crystal & symmetry & system & functional & atomic volume [A^3/atom] & experiment \\
\hline
PtPdSe4 & C2/m & +1.5% biaxial strain in the (100) plane & r2SCAN+D3(BJ) & 20.3 & - \\
L12 TiNi3 & Pm-3m, no. 221 & - & DFT (LDA) & 10.9 & TiNi3 (P63/mmc): volume = 11.67 Å³/atom (diffraction) \\
SrMgYWO6 & Cm, no. 8 & - & vdW-DF-C09 & 12.9 & - \\
LaCaSi4 & P6/mmm & - & r2SCAN-L & 20.8 & - \\
Ta4Cr & I4/m, no. 87 & - & DFT (PBEsol) & 16.4 & - \\
PdPtH6 & R-3, no. 148 & - & hybrid DFT (HSE06) & 8.7 & - \\
Ti2NbMo3N6 & R3, no. 146 & - & DFT (PBEsol) & 9.8 & - \\
KCoSe2 & R3m, no. 160 & - & hybrid DFT (HSE06) & 21.2 & - \\
Fr2AsOCl4F & I4mm, no. 107 & - & r2SCAN+SOC & 29.5 & - \\
KRbLiVTe4 & I-4, no. 82 & - & r2SCANh & 37.8 & - \\
wurtzite GaN & P63mc & - & PBEsol+D4 & 11.2 & volume = 11.52 Å³/atom (diffraction) \\
Co2Ni & P-3m1, no. 164 & - & vdW-DF2 & 11.6 & - \\